Simulation summary

Cl5LiSn2 (space group P1, No. 1) was studied in DFT-PBEsol, where its me* equals 0.66 m_e. stannite-type CdCu2SnTe4 (+1% uniaxial strain parallel to [110]) was studied in CHGNet 0.3.0 (machine-learned potential), where its volume per atom equals 31 Å^3/atom. Within HSE03, AlCo2Rh2Ti2Zn (space group Pmmm, No. 47) is found to have a calculated Eg of 0.0 eV. Within SOGGA, AuTi2Zr2 (space group Cmmm, No. 65) is found to have a volume per atom of 19 Å^3/atom. Experimentally, B2Sc (P6/mmm) has a volume of 10.08 Å³/atom (diffraction). Within TM, AlB2-type B2Sc is found to have a volume per atom of 10 Å^3/atom. Within PBEsol+DMFT, AlCrN2Ti4 (space group P-6m2, No. 187) is found to have a calculated Eg of 0.0 eV. Mn3N2 (space group I4/mmm, No. 139) was studied in PBEsol+SOC, where its calculated Eg equals 0.0 eV. Within DFT (r2SCAN), MnCrIr2 (space group P2/m) (remark: doubtful: it includes the strain energy of another functional's geometry) is found to have an E_form of 0.0 eV/atom.